1. ZrPd3Au2 (space group Cmmm): DFT (r2SCAN) (remark: without LO-TO splitting) highest optical phonon frequency at Γ 196 cm⁻¹
2. In2O3 (diindium trioxide) (space group P63/mmc): DFT (PBEsol) volume 13.5 Å³ per atom; vs observed: In2O3 (R-3c): volume = 12.61 Å³/atom (diffraction)
3. Hf2ZrTiSi2 (space group Fmm2): r2SCAN+SOC calculated energy gap 0.00 eV
4. BeGaAlSe4 (space group I-4), -1.6% biaxial strain in the (001) plane: TASK calculated energy gap 3.04 eV
5. Bi2O2Se (space group I4/mmm), +3% biaxial strain in the (100) plane: DFT (LDA) volume 18.8 Å³ per atom; vs observed: unstrained Bi2O2Se (I4/mmm): volume = 18.49 Å³/atom (diffraction)
6. Zn2Mg2SeTe3 (space group R3m), -1% uniaxial strain parallel to [11-20]: PET-MAD-S 1.6 (machine-learned potential) volume 29.1 Å³ per atom
7. CaPb4Se3S2 (space group Cm): DFT (PBEsol) Hill shear modulus 30.30 GPa, Young's modulus (Voigt–Reuss–Hill average) 76.96 GPa, highest zone-center phonon frequency of the computed cell 206.6 cm⁻¹, formation energy referenced to the I4/m phases of CaPb4S5 and CaPb4Se5 6.632 meV atom⁻¹, ν (Hill average) 0.270, longitudinal wave velocity of the polycrystalline aggregate 3.644 km s⁻¹
8. CaIr2SiGe (space group I4mm): hybrid DFT (HSE06) N(E) within ~0.2 eV of EF 0.210 states/eV per atom, Hill shear modulus 92.53 GPa, Young's modulus (Voigt–Reuss–Hill average) 228.1 GPa, C11 291.4 GPa, C12 103.5 GPa, C13 74.82 GPa
9. InAl3N4 (space group R3m), (0001)-plane biaxial strain: +1.2%: DFT (PBEsol) strain energy 3.866 meV atom⁻¹, average in-plane stress (tensile positive) 4.573 GPa
10. SrGeP2O8 (space group C2/m): DFT (LDA) calculated energy gap 4.29 eV
11. K2CdF6 (space group Fm-3m): DFT (r2SCAN) (remark: without LO-TO splitting) highest optical phonon frequency at Γ 484 cm⁻¹
12. alpha-diarsenic tritelluride (space group C2/m), -4.5% uniaxial strain parallel to [001]: HSE06+D3(BJ) volume 25.9 Å³ per atom; vs observed: unstrained As2Te3 (C2/m): volume = 28.47 Å³/atom (diffraction)
13. LaNb2Ru3 (space group P4/mmm), +0.8% biaxial strain in the (100) plane: hybrid DFT (HSE06) minimum optical phonon frequency ω_min at the Γ point (imaginary modes negative) 61.20 cm⁻¹
14. Mg4HgS2Se3 (space group R3m): PET-OMAD-S (machine-learned potential) volume 25.2 Å³ per atom
15. AgGaSe2O8 (space group C2/m): MACE-MPA-0 (machine-learned potential) ΔHf -0.96 eV/atom
16. InAl3P4 (space group P3m1): SG4 volume 21.4 Å³ per atom
17. Ag3TiF7 (space group Cm): PBE0 calculated Eg (direct) 4.386 eV
18. Zn2Hg2STe3 (space group R3m): Stillinger-Weber (force field) Hill shear modulus 18.15 GPa, Young's modulus (Voigt–Reuss–Hill average) 48.72 GPa, C11 74.44 GPa, C12 38.46 GPa, C13 38.14 GPa, C33 84.76 GPa
19. Pb2GaNbO6 (space group I4/m): hybrid DFT (HSE06) ΔHf -1.86 eV/atom
20. Ge3Si2C (space group I-4m2), (001)-plane biaxial strain: +1%: GFN1-xTB (tight binding) N(E) within ~0.2 eV of EF 0.050 states/eV per atom, strain energy 1.688 meV atom⁻¹, average in-plane stress (tensile positive) 1.374 GPa
21. Mg3Rh4Al (space group P4/mmm): DFT (PBEsol) (remark: without LO-TO splitting) highest optical phonon frequency at Γ 351 cm⁻¹
22. Mo3Rh5 (space group Amm2): DFT (PBEsol) volume 14.0 Å³ per atom
23. CdHgZn2Se4 (space group P-42m), shear strain of +1.5% between the [110] and [001] directions: hybrid DFT (HSE06) minimum optical phonon frequency ω_min at the Γ point (imaginary modes negative) 35.22 cm⁻¹
24. NbAl (space group P21/m), same cell size and shape as VAl: HSEsol calculated energy gap 0.00 eV